Calculated properties

When Ti6GaBSb (P-6) is calculated with LDA, the density of states within about 0.2 eV of the Fermi level is 0.666 states/eV per atom. We ran PBEsol on Fe2PtNi (Pmmm) (-0.8% biaxial strain in the (010) plane) and found that its density of states within about 0.2 eV of the Fermi level is 0.636 states/eV per atom, its mean Fermi velocity is 3.993 10⁵ m/s, its spin polarisation near the Fermi level is -37.29 %, its largest spin moment on one atom is 2.657 μB, its energy relative to the unstrained cell is 1.633 meV/atom and its mean in-plane stress, positive in tension is -2.781 GPa. When Nb2SeS (P-6m2, No. 187) (in the V2SeS lattice) is calculated with r2SCAN+D3(BJ)-ATM, the density of states within about 0.2 eV of the Fermi level is 0.536 states/eV per atom and the mean Fermi velocity is 5.665 10⁵ m/s. We ran PBEsol on Ag2In2Sn (Cm, No. 8) (-1% isotropic strain within the (100) plane) and found that its density of states within about 0.2 eV of the Fermi level is 0.354 states/eV per atom, its energy relative to the unstrained cell is 0.641 meV/atom and its mean in-plane stress, positive in tension is -0.392 GPa. When L11 PdPt (strained +3% in shear between [11-20] and [0001]) is calculated with vdW-DF-C09, the density of states within about 0.2 eV of the Fermi level is 1.749 states/eV per atom and the mean Fermi velocity is 3.574 10⁵ m/s. We ran PBEsol on NiCu (P-6m2, No. 187) (remark: doubtful) and found that its density of states within about 0.2 eV of the Fermi level is 0.842 states/eV per atom. We ran PBEsol on RuPt (P4/mmm, No. 123) (+1.6% isotropic strain within the (001) plane) and found that its density of states within about 0.2 eV of the Fermi level is 1.372 states/eV per atom, its mean Fermi velocity is 4.702 10⁵ m/s and its mean in-plane stress, positive in tension is 6.862 GPa. We ran PBEsol on CaVSi (P4/nmm, No. 129) and found that its density of states within about 0.2 eV of the Fermi level is 0.689 states/eV per atom. When SnSi (Pmma, No. 51) (-3% isotropic strain within the (010) plane) is calculated with PBEsol, the density of states within about 0.2 eV of the Fermi level is 0.184 states/eV per atom, the energy relative to the unstrained cell is 13.75 meV/atom and the mean in-plane stress, positive in tension is -2.440 GPa. We ran SCAN on Cr3WSb4 (P2/m, No. 10) and found that its density of states within about 0.2 eV of the Fermi level is 0.537 states/eV per atom, its spin polarisation near the Fermi level is 36.83 % and its largest spin moment on one atom is 3.326 μB. When AgAl (P-6m2, No. 187) is calculated with rSCAN, the density of states within about 0.2 eV of the Fermi level is 0.218 states/eV per atom and the mean Fermi velocity is 10.40 10⁵ m/s. When rock-salt TaC (Fm-3m) is calculated with revPBE, the density of states within about 0.2 eV of the Fermi level is 0.326 states/eV per atom and the mean Fermi velocity is 9.377 10⁵ m/s. When Co3Cu4Pt (P3m1, No. 156) (+0.8% isotropic strain within the (0001) plane) is calculated with PBEsol, the density of states within about 0.2 eV of the Fermi level is 0.655 states/eV per atom, the spin polarisation near the Fermi level is -49.14 %, the largest spin moment on one atom is 1.647 μB, the energy relative to the unstrained cell is 1.969 meV/atom and the mean in-plane stress, positive in tension is 3.253 GPa. When LaFe2Si2 (I4/mmm, No. 139) is calculated with PBE, the density of states within about 0.2 eV of the Fermi level is 0.731 states/eV per atom, the Drude plasma energy (mean over directions) is 3.314 eV, the Drude plasma energy (in the basal plane) is 2.613 eV, the Drude plasma energy (along c) is 4.393 eV, the resistivity times mean free path, ρλ (mean over directions) is 15.73 10⁻¹⁶ Ω m² and the resistivity times mean free path, ρλ (in the basal plane) is 24.52 10⁻¹⁶ Ω m². We ran LDA (VWN) on C11b WSi2 (uniaxial strain ∥ [001]: -1%) and found that its density of states within about 0.2 eV of the Fermi level is 0.081 states/eV per atom. We ran r2SCAN on Mo2CuCo (P3m1, No. 156) (remark: doubtful: the average over energy may be far from the value at the Fermi level itself, and can even change the other way) and found that its density of states within about 0.2 eV of the Fermi level is 0.703 states/eV per atom. We ran PBE on Heusler MnNi2Ge (Fm-3m) and found that its density of states within about 0.2 eV of the Fermi level is 0.668 states/eV per atom, its mean Fermi velocity is 4.065 10⁵ m/s, its spin polarisation near the Fermi level is -23.78 % and its largest spin moment on one atom is 3.440 μB. When β-Sn (I41/amd) is calculated with PBE, the density of states within about 0.2 eV of the Fermi level is 0.500 states/eV per atom and the mean Fermi velocity is 12.35 10⁵ m/s. We ran PBE on TiMo (Pm-3m) and found that its density of states within about 0.2 eV of the Fermi level is 1.792 states/eV per atom and its energy relative to the Cmmm structure is 48.03 meV/atom. When Cd2Mg2S3Te (Pmmm, No. 47) (at 8 GPa) is calculated with r2SCAN, the density of states within about 0.2 eV of the Fermi level is 0.052 states/eV per atom. When AgHf2Sb3 (P-4m2) is calculated with PBEsol, the density of states within about 0.2 eV of the Fermi level is 0.490 states/eV per atom, the shear modulus (Hill average) is 44.43 GPa, the Young's modulus (Hill average) is 116.7 GPa, the elastic constant C11 is 147.2 GPa, the elastic constant C12 is 97.19 GPa and the elastic constant C13 is 68.93 GPa. When L10 ZnPd (P4/mmm) (on the lattice of FePd) is calculated with PBEsol, the density of states within about 0.2 eV of the Fermi level is 0.276 states/eV per atom and the mean Fermi velocity is 9.946 10⁵ m/s. We ran LDA on Cs2BaZrS4 (P-3m1, No. 164) (at 2 GPa) and found that its density of states within about 0.2 eV of the Fermi level is 0.818 states/eV per atom. We ran PBE on MnSn2 (I4/mcm, No. 140) (uniaxial strain ∥ [100]: +0.5%) and found that its density of states within about 0.2 eV of the Fermi level is 0.552 states/eV per atom, its spin polarisation near the Fermi level is -24.13 %, its largest spin moment on one atom is 2.364 μB, its energy relative to the unstrained cell is 0.155 meV/atom and its uniaxial stress, positive in tension is 0.715 GPa. Measurements on unstrained MnSn2 (I4/mcm) find an ordered moment of 2.33 μB (for Mn, neutron diffraction).